Calculated properties

r²SCAN predicts that RuMg$_2$Br$_6$ (P$\bar{3}$1m, #162) has a volume of 26.9 Å³/atom.
r2SCAN+U predicts that nickel(II) tellurite (R$\bar{3}$, #148) has a maximum atomic magnetic moment μ$_{max}$ of 1.70 μ_B, a saturation magnetization of 0.00 T and a min(E$_{non}$-FM) − E$_{FM}$ of -9 meV per magnetic atom. In experiments on NiTeO3 (Pnma), the ordered moment is 1.88 μB (for Ni, along b, 2.5 K, neutron powder diffraction).
r²SCAN predicts that bcc elemental tantalum has a mass density of 16.65 g/cm^3, a cohesive energy per atom of 7.96 eV/atom and a D(E$_F$) of 1.226 per eV per atom. In experiments on Ta (Im-3m), the density is 16600 kg/m³ (at STP) and the cohesive energy is 187 kcal/mol (bcc, heat of sublimation).
r²SCAN predicts that Ta$_2$Hf$_3$Si$_3$N (P6$_3$/mcm, #193) has a formation energy of -1.08 eV/atom.
r²SCAN predicts that cubic spinel zinc gallium oxide has a r2SCAN high-frequency relative permittivity of 3.83. Experimentally, ZnGa2O4 (Fd-3m) has an electronic permittivity of 3.78 (single crystal, infrared ellipsometry).
r2SCAN+rVV10 predicts that Sn$_4$Cd$_4$AgRh$_4$Li$_3$ (P$\bar{4}$3m, #215) has a calculated energy gap of 0.00 eV.
HSE06 predicts that Ge6Si65Sb4 (R3) has a calculated smallest valence-to-conduction band separation at the same k-point of 0.57 eV, a bandgap calculated with spin–orbit coupling (SOC) of 0.47 eV, a mass density of 2.91 g/cm^3 and an energy above the lowest-energy combination of other phases of 45 meV per atom.
RPBE predicts that the (11-21) surface of CrCoP (P-62m) (remark: on the CrP side of (11−21), next to Co and Cr, at a higher saddle than the lowest, with the bond at 1.80 Å) has a DFT-RPBE transition state energy for dissociative chemisorption of N$_2$ of 1.86 eV.